Task: estimate the PBEsol result for rhombohedral Li₂SbBiO₆ [R3].
Answer: density 6.142 g cm⁻³, average nearest-neighbor distance 2.034 Å, lattice parameter along the a axis 5.352 Å, lattice parameter c 14.41 Å and mean distance d_avg of the 6 nearest atoms from the Sb site 2.014 Å

Task: estimate the PBE result for trigonal MoWN₂ [P3̄m1].
Answer: density 12.61 g cm⁻³, average nearest-neighbor distance 2.176 Å, lattice parameter along the a axis 2.856 Å and lattice parameter c 22.95 Å

Task: estimate the PBEsol result for AlC2N [Pmm2].
Answer: density 3.310 g cm⁻³, average nearest-neighbor distance 1.659 Å, lattice parameter along the a axis 2.693 Å, cell length b 2.797 Å, lattice parameter c 4.329 Å and mean distance d_avg of the 4 nearest atoms from the Al site 1.893 Å

Task: estimate the PBE result for rhombohedral InGaTe₃ [R3c].
Answer: density 6.030 g cm⁻³, average nearest-neighbor distance 2.801 Å, lattice parameter along the a axis 7.368 Å, lattice parameter c 19.94 Å and mean distance d_avg of the 4 nearest atoms from the Te site 2.964 Å

Task: estimate the r2SCAN result for trigonal TaWCN [P3m1].
Answer: density 15.14 g cm⁻³, average nearest-neighbor distance 2.209 Å, lattice parameter along the a axis 2.920 Å, lattice parameter c 17.42 Å and mean distance d_avg of the 6 nearest atoms from the W site 2.206 Å

Task: estimate the r2SCAN result for tetragonal CdCu₂ [I4/mmm].
Answer: density 9.240 g cm⁻³, average nearest-neighbor distance 2.564 Å, lattice parameter along the a axis 3.043 Å, lattice parameter c 9.294 Å and mean distance d_avg of the 10 nearest atoms from the Cd site 2.789 Å
As measured, CdCu2 (P63/mmc) has a density of 9.01 g/cm³.

Q: What does PBE give for NaCl-type LuS?
A: The density is 8.802 g cm⁻³, the average nearest-neighbor distance is 2.693 Å, the lattice parameter along the a axis is 5.386 Å and the mean distance d_avg of the 6 nearest atoms from the Lu site is 2.693 Å.
As measured, it has a = 5.348 Å (diffraction).

Q: What does PBE give for cubic Pb₂TiSnO₆ [Fm3̄m] (-2% uniaxial strain along [110])?
A: The density is 8.520 g cm⁻³, the average nearest-neighbor distance is 2.138 Å, the minimum distance from Pb to its nearest neighbors is 2.764 Å, the largest Pb–ligand distance in the first coordination shell is 2.963 Å and the mean transverse strain ε_trans is 0.763 %.

Task: estimate the PBEsol result for rhombohedral NiCu₅Al₂ [R3̄m].
Answer: density 7.508 g cm⁻³, average nearest-neighbor distance 2.472 Å, lattice parameter along the a axis 4.065 Å, lattice parameter c 19.95 Å and mean distance d_avg of the 14 nearest atoms from the Ni site 2.647 Å

Q: What does PBE give for hexagonal Lu₂InGaO₆ [P6̄m2]?
A: The density is 8.000 g cm⁻³, the average nearest-neighbor distance is 2.070 Å, the lattice parameter along the a axis is 3.551 Å, the lattice parameter c is 11.98 Å and the mean distance d_avg of the 6 nearest atoms from the Lu site is 2.264 Å.

Task: estimate the PBE result for tetragonal Mn₂CdZnO₄ [P4/mmm] (remark: not the ground state).
Answer: density 6.225 g cm⁻³, average nearest-neighbor distance 2.270 Å, lattice parameter along the a axis 4.545 Å, lattice parameter c 4.541 Å and mean distance d_avg of the 6 nearest atoms from the Mn site 2.272 Å

Task: estimate the PBE result for rhombohedral PbAl₂ZrO₆ [R32].
Answer: density 6.912 g cm⁻³, average nearest-neighbor distance 1.991 Å, lattice parameter along the a axis 5.344 Å, lattice parameter c 13.06 Å and mean distance d_avg of the 3 nearest atoms from the Pb site 2.417 Å

Task: estimate the r2SCAN result for tetragonal BaPd₂Sb₂ [P4/mmm].
Answer: density 7.615 g cm⁻³, average nearest-neighbor distance 2.897 Å, lattice parameter along the a axis 4.554 Å, lattice parameter c 6.242 Å and mean distance d_avg of the 5 nearest atoms from the Sb site 2.768 Å

Q: What does PBE give for cubic TlCl [F4̄3m]?
A: The density is 4.276 g cm⁻³, the average nearest-neighbor distance is 3.116 Å, the lattice parameter along the a axis is 7.195 Å and the closest interatomic contact involving thallium is 3.116 Å.
Measurements on TlCl (cubic, Pm-3m) find a density of 7 g/cm³ (293 K).

Q: What does PBE give for SrAl2PbO6 [R32]?
A: The density is 6.691 g cm⁻³, the average nearest-neighbor distance is 2.004 Å, the lattice parameter along the a axis is 5.374 Å, the lattice parameter c is 13.24 Å and the mean distance d_avg of the 3 nearest atoms from the Pb site is 2.201 Å.

Task: estimate the r2SCAN+D3(BJ) result for monoclinic InB₃N₄ [C2/m].
Answer: density 4.038 g cm⁻³, average nearest-neighbor distance 1.555 Å, lattice parameter along the a axis 29.03 Å, cell length b 2.624 Å, lattice parameter c 4.408 Å and ∠(a, c) of the conventional cell 95.16 degrees